Simulation summary

BiGa2Sb [P-4m2, no. 115], 1:1 superlattice / PET-OMAD-S (machine-learned potential) / volume: 30 Å³ per atom
rock salt InP [Fm-3m, no. 225] / SOGGA / volume: 20 Å³ per atom [experimental value: InP (F-43m): volume 25.27 Å³/atom (diffraction)]
Cu2Pd3 [R-3m, no. 166] / DFT-r2SCAN / volume: 14 Å³ per atom
GaIn3Pd2 [Pn-3m, no. 224] / PET-MAD-S 1.6 (machine-learned potential) / volume: 21 Å³ per atom
Ba8PbGeP2 [P4/mmm], 1 + 1 superlattice / HSEsol / volume: 40 Å³ per atom
Al2In2N3P [R3m, no. 160] / SevenNet-l3i5 (machine-learned potential) / volume: 15 Å³ per atom
MoP2 [Cmc21] / PET-OMAD-S (machine-learned potential) / volume: 14 Å³ per atom
Hf4IrNi2Zn [R-3m, no. 166] / DFT-r2SCAN / volume: 17 Å³ per atom
AlB2-type CrB2 [P6/mmm] / DFT-r2SCAN (remark: doubtful) / volume: 8 Å³ per atom [experimental value: volume 7.82 Å³/atom (diffraction)]
B19 WIr [Pmma] / DFT-r2SCAN / volume: 15 Å³ per atom [experimental value: volume 14.78 Å³/atom (diffraction)]
Se2Si [Ibam, no. 72] / HSE06+D3 / volume: 30 Å³ per atom [experimental value: volume 28.28 Å³/atom (diffraction)]
1T-PdSe2 / DFT (LDA) / volume: 19 Å³ per atom [experimental value: PdSe2 (Pbca): volume 21.20 Å³/atom (diffraction)]